Computed values

Tl2PuBr2Cl4 in C2/m
functional: r2SCAN+U
volume: 32.6 Å³/atom

C9H11NO5S in P2_1, No. 4
functional: r2SCAN+rVV10
volume: 9.4 Å³/atom

C14H20O8 in C2
functional: r2SCAN+rVV10
volume: 8.4 Å³/atom
measured: volume = 8.98 Å³/atom (298 K, diffraction)

AgPdNpO6 in C2/c
functional: DFT-r2SCAN
volume: 13.1 Å³/atom

F6 Rb2 Rh1 Tl1 in Fm-3m, No. 225
functional: DFT-r2SCAN
volume: 18.8 Å³/atom

C19H20O4 in P1, No. 1
functional: r2SCAN+rVV10
volume: 8.6 Å³/atom
measured: volume = 9.29 Å³/atom (296 K, diffraction)

C26H24Cl2FeN8O10S2 in P-1, No. 2
functional: r2SCAN+rVV10
volume: 10.1 Å³/atom

Ga1 H2 K1 in Pnma, No. 62
functional: DFT-r2SCAN
volume: 17.8 Å³/atom

Bi1 In2 Pd1 S6 in P2_1/m, No. 11
functional: r2SCAN+rVV10
volume: 24.7 Å³/atom

Na3Sb(BO3)(PO4) in P21/m
functional: DFT-r2SCAN
volume: 13.2 Å³/atom

Au1 Mg1 Sr1 in Pnma, No. 62
functional: DFT-r2SCAN
volume: 26.3 Å³/atom

Sc3Ru2Ag in P4/mmm
functional: DFT-r2SCAN
volume: 17.5 Å³/atom

Ge1 La2 Si2 in Cmcm, No. 63
functional: DFT-r2SCAN
volume: 23.9 Å³/atom

cubic ZnIn2S4 in Fd-3m, No. 227
functional: DFT-r2SCAN
volume: 21.5 Å³/atom
measured: volume = 21.21 Å³/atom (diffraction)

Ag2 Ge1 Pb1 S4 in Ama2, No. 40
functional: DFT-r2SCAN
volume: 22.8 Å³/atom

Ca1 I6 Li2 Mn1 in R3, No. 146
functional: r2SCAN+U+rVV10
volume: 32.8 Å³/atom

As2 Co1 Zr3 in Pnma, No. 62
functional: DFT-r2SCAN
volume: 18.0 Å³/atom

HgIn4SnS8 in R3m
functional: DFT-r2SCAN
volume: 24.2 Å³/atom

Ag2 Ba2 Pd1 in C2/m, No. 12
functional: DFT-r2SCAN
volume: 31.1 Å³/atom

ZnScInF6 in P312
functional: DFT-r2SCAN
volume: 16.8 Å³/atom

La2ZrSe5 in Pnma
functional: r2SCAN+rVV10
volume: 24.8 Å³/atom

Al1 La2 Pt4 Si3 in P-4m2, No. 115
functional: DFT-r2SCAN
volume: 18.5 Å³/atom

Y2FeRh4B4 in Fmmm
functional: DFT-r2SCAN
volume: 12.9 Å³/atom

Ni8AlGe2 in Immm
functional: DFT-r2SCAN
volume: 11.6 Å³/atom